Calculated properties

HSE06 gives lithium metaborate [Pnma] a calculated least direct gap of 7.43 eV. As measured, LiBO2 (P21/c) has an optical gap of 7.56 eV (vacuum-UV transmission cutoff).
r2SCAN+rVV10 gives magnesium tetrahydroaluminate [P-3m1] a calculated least direct gap of 5.54 eV.
HSE06 gives Be5Se4I2 [P-4m2] a calculated least direct gap of 3.16 eV.
PBE predicts that barium disulfide [C2/c] has a calculated least direct gap of 1.60 eV.
HSE06 predicts that rubidium hydroxide [Cmc21] has a calculated least direct gap of 5.43 eV.
HSE06 gives Cs2SbBrCl4 [I4mm] a calculated least direct gap of 4.14 eV.
HSE06 gives CsInP2 [P21] a calculated least direct gap of 2.48 eV.
HSEsol predicts that AgBr2 [P-1] has a calculated least direct gap of 1.73 eV, a density of 5.18 g/cm³ and an energy above competing phases of 19 meV/atom.
HSE06 gives lithium iron dioxide [Pnnm] a calculated least direct gap of 2.65 eV and a density of 4.55 g/cm³. Measurements on LiFeO2 (cubic, Fm-3m) find a density of 4.368 g/cm³ (single crystal).
HSE06 predicts that SrNiF6 [R-3m] has a calculated least direct gap of 3.92 eV.
HSE06 predicts that Tl3AlTe3 [P-1] has a calculated least direct gap of 1.62 eV.
r2SCAN+rVV10 gives CsCoSnO4 [Pmmn] a calculated least direct gap of 1.88 eV.
HSE06 gives rubidium germanium triiodide [Pna21] a calculated least direct gap of 1.96 eV.
HSE06 gives PbBiO2F [P-1] a calculated least direct gap of 3.23 eV.
HSE06 gives Be3H4Cl2 [P1] a calculated least direct gap of 6.21 eV and a density of 1.41 g/cm³.
HSE06+D3 gives MnNb2S4 [Pc] a calculated least direct gap of 1.33 eV and a density of 5.18 g/cm³. Measurements on Mn0.5NbS2 (alloy, hexagonal) find a density of 4.71 g/cm³.